crystal, space group, system, functional, resistivity ρ at 300 K [μΩ·cm], observed
tetragonal N1 Sn2 Y4, I4/mmm, in the unit cell of Y4Ge2N, DFT-PBEsol, 77, -
LaCaAuAg, F-43m, -, DFT-PBEsol, 26, -
orthorhombic C2 N2 Nb1 Zr3, Cmmm, -, DFT-PBEsol, 19, -
tetragonal In1 Pd2 Ta1, P4/mmm, -, DFT-PBEsol, 19, -
BaAuGa3, I4mm, -, DFT-PBEsol, 21, -
cubic Nb1 O1, Pm-3m, -, DFT-r2SCAN, 18, resistivity = 21 μΩ cm (295 K)
trigonal C1 N5 Zr6, P-3m1, in the unit cell of Ti6CN5, DFT-PBEsol, 7, -
InNiSb, F-43m, -, DFT-PBEsol, 11, -
hexagonal Ge1 Nb1 Ni1, P63mc, -, DFT-r2SCAN, 46, -
orthorhombic Ti1 W1, Imma, -, DFT-r2SCAN, 24, -
tetragonal Au1 Mg1 Zn2, P4/mmm, -, DFT-r2SCAN, 7, -
tetragonal Pd1 Pt3, I4/mmm, -, DFT-r2SCAN, 14, -